Computed values

| Crystal | Space group | System | experiment | Theory | Result |
|---|---|---|---|---|---|
| ScZrP2 | R-3m | - | - | DFT-r2SCAN | N(E) within ~0.2 eV of E_F 0.369 states/eV per atom; mean Fermi speed 6.529 10⁵ m/s; Drude ħω_p (rms average over x, y and z) 5.309 eV; intraband plasma energy for polarisation parallel to the basal plane 5.416 eV; Drude plasma energy ħω_p along the c axis 5.089 eV; bulk resistivity × MFP, directional mean 13.09 10⁻¹⁶ Ω m² |
| Cu4S3O | I-42m | at 2.5 GPa | - | DFT-HSE06 | N(E) within ~0.2 eV of E_F 0.325 states/eV per atom |
| InGaTe | P3m1 | ε_[0001] = +1%, uniaxial | - | HISS+SOC | N(E) within ~0.2 eV of E_F 0.247 states/eV per atom; mean Fermi speed 8.335 10⁵ m/s; strain energy 0.185 meV atom⁻¹; longitudinal stress in uniaxial tension (+) or compression (−) 0.173 GPa |
| W2Rh2CuAl3 | P4mm | same cell size and shape as W2Ag2CuAl3 | - | DFT-PBEsol | N(E) within ~0.2 eV of E_F 0.524 states/eV per atom |
| PtRu3 | Pm-3m | - | - | DFT-HSE06 | N(E) within ~0.2 eV of E_F 0.759 states/eV per atom; mean Fermi speed 7.369 10⁵ m/s |
| Hf2TaNbGe2 | Immm | - | - | r²SCAN+D3(BJ)-ATM+SOC | N(E) within ~0.2 eV of E_F 0.415 states/eV per atom |
| CrAs2 | C2/m | ε_[001] = +4.5%, uniaxial | - | LDA (VWN) | N(E) within ~0.2 eV of E_F 0.416 states/eV per atom |
| B11 TiAu | P4/nmm | ε_[001] = +1.6%, uniaxial | - | rev-vdW-DF2 | N(E) within ~0.2 eV of E_F 0.528 states/eV per atom; mean Fermi speed 4.290 10⁵ m/s; strain energy 1.604 meV atom⁻¹; longitudinal stress in uniaxial tension (+) or compression (−) 1.760 GPa |
| VMoIrAu | Pmmm | same cell size and shape as VMoIrRh | - | r²SCAN+SOC | N(E) within ~0.2 eV of E_F 0.650 states/eV per atom; mean Fermi speed 3.849 10⁵ m/s |
| V2Rh3 | Immm | at 12 GPa | - | r²SCAN-L | N(E) within ~0.2 eV of E_F 1.028 states/eV per atom |
| Ti2AlC | R3m | - | - | WC | N(E) within ~0.2 eV of E_F 0.358 states/eV per atom; mean Fermi speed 4.005 10⁵ m/s |
| Mo6B3C | Amm2 | - | - | vdW-DF | N(E) within ~0.2 eV of E_F 0.565 states/eV per atom |
| rock-salt HfN | Fm-3m | - | HfN (Fm-3m): plasma energy 8.01 eV (film, 295 K, Drude-Lorentz fit to published optical spectra) | DFT-r2SCAN | N(E) within ~0.2 eV of E_F 0.296 states/eV per atom; mean Fermi speed 11.15 10⁵ m/s; Drude ħω_p (rms average over x, y and z) 9.360 eV; bulk resistivity × MFP, directional mean 6.508 10⁻¹⁶ Ω m² |
| Y5Mg | P-6m2 | same cell size and shape as Ca5Mg | - | optB86b-vdW | N(E) within ~0.2 eV of E_F 2.271 states/eV per atom |
| TaNbCu3Al3 | P4mm | - | - | mBEEF | N(E) within ~0.2 eV of E_F 0.505 states/eV per atom |
| Ti3Mo3Au2 | R32 | - | - | HISS | N(E) within ~0.2 eV of E_F 0.657 states/eV per atom |
| In4LiI5 | R-3m | same cell size and shape as Ag4LiI5 | - | DFT-r2SCAN | N(E) within ~0.2 eV of E_F 0.028 states/eV per atom |
| SrIn4Bi2 | C2/m | on the lattice of BaIn4Bi2 | - | DFT-r2SCAN | N(E) within ~0.2 eV of E_F 0.501 states/eV per atom |
| NbMoAs2 | P3m1 | - | - | mBEEF | N(E) within ~0.2 eV of E_F 0.499 states/eV per atom |
| antiperovskite Cu3ZnN | - | - | - | DFT (LDA) | N(E) within ~0.2 eV of E_F 0.418 states/eV per atom |
| MoV2B6 | P6/mmm | - | - | DFT-HSE06 | N(E) within ~0.2 eV of E_F 0.248 states/eV per atom |
| RbF2 | I4/mmm | +2% uniaxial strain along [100] | - | AM05 | N(E) within ~0.2 eV of E_F 1.443 states/eV per atom; mean Fermi speed 1.134 10⁵ m/s; strain energy 0.604 meV atom⁻¹; longitudinal stress in uniaxial tension (+) or compression (−) 0.614 GPa |
| Ti4BN3 | R-3m | - | - | DFT-HSE06 | N(E) within ~0.2 eV of E_F 0.229 states/eV per atom |
| TiRhCu2 | P4/mmm | - | - | SG4 | N(E) within ~0.2 eV of E_F 0.966 states/eV per atom; mean Fermi speed 2.292 10⁵ m/s |